First-principles data

| formula | space group | system | functional | remark | result | lab value |
|---|---|---|---|---|---|---|
| MnFePtCo | #44 | -3.6% uniaxial strain along [100], other dimensions held | LDA | - | density of states within about 0.4 eV of the Fermi energy 1.418 states/eV per atom; highest spin moment of any atom 1.922 Bohr magnetons | - |
| H-type lanthanum pyrosilicate | - | +1.5% uniaxial strain along [010], other dimensions held | r2SCAN | - | average distance from each atom to its closest neighbor 1.767 Å; shortest Si nearest-neighbour distance 1.601 Å; maximum first-shell bond length around silicon 1.672 Å | - |
| TiNbMo5 | Fmm2 | -0.5% uniaxial strain along [010] | r2SCAN | - | lattice parameter a 3.173 Å; lattice constant b 4.498 Å; c lattice constant 31.51 Å; D_calc 9.165 g/cm3; average distance from each atom to its closest neighbor 2.718 Å; shortest Ti nearest-neighbour distance 2.731 Å | - |
| Bi3SbTe6 | #166 | R-3m order with 0% unlike pairs | rev-vdW-DF2 | - | calculated Eg 0.18 eV | - |
| cubic barium metatitanate | - | -2.4% biaxial strain in the (001) plane | LDA | - | me* 0.55 m₀ | unstrained BaTiO3 (phase not stated): electron mass = 10 m_e (smallest effective mass, slightly oxygen-deficient) |
| AgCu2PbSe4 | I-42m | - | SevenNet-l3i5 (machine-learned potential) | - | elastic stiffness coefficient c44 12.89 GPa; VRH Poisson's ratio 0.409; polycrystalline longitudinal elastic wave velocity vl 3.247 km s⁻¹; transverse elastic wave velocity in the polycrystal 1.272 km s⁻¹; Debye temperature from elastic constants 146.2 K | - |
| CdTiN2 | #122 | - | LDA | - | calculated Eg 1.70 eV | - |
| Mo2GaC MAX phase | - | -2.4% uniaxial strain along [0001], other dimensions held | PBEsol | - | density of states within about 0.2 eV of the Fermi energy 0.541 states/eV per atom; energy relative to the unstrained structure 7.744 meV per atom; uniaxial stress σ (positive in tension) -8.087 GPa | - |
| Ag2SiS3 | Cmc21 | - | PET-MAD-S 1.6 (machine-learned potential) | without LO-TO splitting | top zone-centre optical mode 568 cm-1 | - |
| Pt2RuAl4 | #160 | - | r²SCAN+rVV10 | - | average volume per atom 14.8 Å³ per atom | - |
| CdClI | Cm | Cm order with 50% unlike pairs | r²SCAN+D3(BJ) | - | calculated Eg 2.49 eV | - |
| Ba4Hf3Se10 | I4/mmm | - | GW (G0W0@r²SCAN) | - | calculated smallest valence-to-conduction band gap at the same k-point 1.380 eV | - |
| La4Ag2CdGa | R-3m | - | PET-OMat-S (machine-learned potential) | - | elastic stiffness coefficient c44 9.75 GPa; VRH Poisson's ratio 0.370; polycrystalline longitudinal elastic wave velocity vl 3.072 km s⁻¹; transverse elastic wave velocity in the polycrystal 1.394 km s⁻¹; Debye temperature from elastic constants 153.2 K | - |
| MgSc3Pt2 | #123 | - | PBEsol | - | average volume per atom 18.8 Å³ per atom | - |
| Hg2ZnSb2 | #156 | -1% biaxial strain in the (0001) plane | PBEsol+D3(BJ) | - | density of states within about 0.2 eV of the Fermi energy 0.433 states/eV per atom | - |
| BaSrCaFeO6 | P4/nmm | - | r2SCAN | - | average volume per atom 13.4 Å³ per atom | - |
| CoIn3Ni4 | P4/mmm | - | PET-OMat-S (machine-learned potential) | - | elastic stiffness coefficient c44 64.85 GPa; VRH Poisson's ratio 0.371 | - |
| HfZrPt2Pd4 | #123 | - | PBEsol | doubtful: the average over energy may be far from the value at the Fermi level itself, and can even change the other way | density of states within about 0.2 eV of the Fermi energy 0.245 states/eV per atom | - |
| CoPdS3 | R3c | - | PET-OMAD-S (machine-learned potential) | - | wavenumber of the lowest-lying optical phonon at the Brillouin zone centre (negative if imaginary) 148.0 cm-1 | - |
| AgNiI4 | #5 | - | HSE06 | - | calculated Eg 0.85 eV | - |
| Pd2Te3 | #166 | - | HSEsol | - | density of states within about 0.2 eV of the Fermi energy 0.294 states/eV per atom | - |
| NbNiGe | #62 | +2% biaxial strain in the (001) plane | r2SCAN | - | maximum first-shell bond length around niobium 3.386 Å; out-of-plane strain ε⊥ for the (001) orientation -1.775 % | - |
| MnIn2Al6 | #190 | - | SevenNet-l3i5 (machine-learned potential) | - | bulk modulus K 50 GPa | - |
| CsCaSbCl6 | #149 | - | B3PW91 | - | calculated Eg 4.87 eV | - |
| half-Heusler TiNiPb | - | - | EAM (force field) | - | arithmetic mean of the Voigt and Reuss shear moduli 7.46 GPa; Young's modulus (Voigt–Reuss–Hill average) 21.74 GPa; elastic stiffness coefficient c11 116.8 GPa; elastic stiffness coefficient c12 70.07 GPa; elastic stiffness coefficient c44 2.59 GPa; VRH Poisson's ratio 0.458 | - |
| Mg4CdHgS6 | #10 | - | MACE-MPA-0 (machine-learned potential) | - | formation enthalpy -1.00 eV per atom | - |
| Nb2V2B3 | #12 | - | HSE06 | - | density of states within about 0.2 eV of the Fermi energy 0.284 states/eV per atom; arithmetic mean of the Voigt and Reuss shear moduli 142.2 GPa; Young's modulus (Voigt–Reuss–Hill average) 346.9 GPa; VRH Poisson's ratio 0.220; polycrystalline longitudinal elastic wave velocity vl 7.934 km s⁻¹; transverse elastic wave velocity in the polycrystal 4.754 km s⁻¹ | - |
| W3MoS8 | Imm2 | - | r²SCAN+rVV10 | doubtful | me* 0.58 m₀ | - |
| Y2Pd5Si2 | P4/mmm | - | PBEsol | - | formation enthalpy -0.99 eV per atom | - |
| In3S4 | #227 | +2% biaxial strain in the (001) plane | SevenNet-0 (machine-learned potential) | - | average volume per atom 25.3 Å³ per atom | unstrained In3S4 (Fd-3m): volume = 22.02 Å³/atom (diffraction) |
| CaRhFeAsP | #44 | +1.5% shear strain between [010] and [001] | HSE06 | - | calculated Eg 0.00 eV | - |
| Mg4Pt2GaGe | #187 | - | MACE-MPA-0 (machine-learned potential) | - | arithmetic mean of the Voigt and Reuss shear moduli 45.13 GPa; Young's modulus (Voigt–Reuss–Hill average) 115.6 GPa; elastic stiffness coefficient c11 158.2 GPa; elastic stiffness coefficient c12 86.19 GPa; elastic stiffness coefficient c13 33.02 GPa; elastic stiffness coefficient c33 173.2 GPa | - |